{"compound": "hcp Re", "space_group": "P63/mmc", "method": "PBEsol", "remark": "without LO-TO splitting", "top zone-centre optical mode [cm^-1]": 115}
{"compound": "w-AlN", "system": "+2% biaxial strain in the (0001) plane", "method": "LDA", "hole effective mass (harmonic mean over directions) [m0]": 0.658, "E_strain [meV per atom]": 11.31, "mean in-plane stress σ∥ (positive = tensile) [GPa]": 8.629}
{"compound": "rock-salt BaS", "space_group": "Fm-3m", "method": "PET-OMAD-S (machine-learned potential)", "shear modulus (VRH average) [GPa]": 23.84, "polycrystalline Young's modulus (Hill) [GPa]": 60.74, "elastic stiffness constant C11 [GPa]": 100.1, "elastic stiffness constant C12 [GPa]": 17.11, "elastic stiffness constant C44 [GPa]": 16.15, "Poisson's ratio (Hill)": 0.274}
{"compound": "fluorite-type BaCl₂", "method": "PBE0@PBE", "calculated Eg [eV]": 7.72}
{"compound": "YSi₂", "space_group": "P6/mmm, hexagonal", "system": "on the lattice of YGa2", "method": "r2SCAN", "basal-plane resistivity scaling figure of merit (ρ0λ) [10⁻¹⁶ Ω m²]": 6.891, "ρ0λ along c [10⁻¹⁶ Ω m²]": 14.84}
{"compound": "HfMoCN", "space_group": "P3m1", "method": "WC", "near-Fermi-level density of states (DOS, window half-width ≈ 0.2 eV) [states/eV per atom]": 0.357, "average Fermi velocity [10⁵ m/s]": 3.578}
{"compound": "ordered Sn₀.₅Si₀.₅O₂", "space_group": "I4̄, tetragonal", "method": "r2SCAN", "remark": "doubtful", "hole effective mass (harmonic mean over directions) [m0]": 4.613}
{"compound": "VZrB₂", "space_group": "P4/mmm, tetragonal", "method": "r2SCAN", "remark": "without LO-TO splitting", "top zone-centre optical mode [cm^-1]": 715}
{"compound": "2H-SiC", "space_group": "P6₃mc, hexagonal", "system": "at 20 GPa", "method": "GFN1-xTB (tight binding)", "average volume per atom [Å^3/atom]": 10.4, "experiment": "SiC (P63mc) at ambient pressure: volume 10.34 Å³/atom (diffraction)"}
{"compound": "Li₂CP₂", "space_group": "I4/mmm, tetragonal", "method": "PBEsol", "density [g/cm^3]": 1.240, "average nearest-neighbor distance [angstrom]": 2.017, "unit cell dimension a [angstrom]": 4.867, "c-axis lattice parameter [angstrom]": 9.928, "mean first-shell distance at the P site [angstrom]": 1.646}
{"compound": "lonsdaleite Si", "method": "WC", "remark": "doubtful: it includes the strain energy of another functional's geometry", "ΔE vs. the cubic diamond phase [meV per atom]": 10.15}
{"compound": "BeHgS2", "space_group": "P-4m2", "method": "PET-OMAD-S (machine-learned potential)", "remark": "without LO-TO splitting", "top zone-centre optical mode [cm^-1]": 531}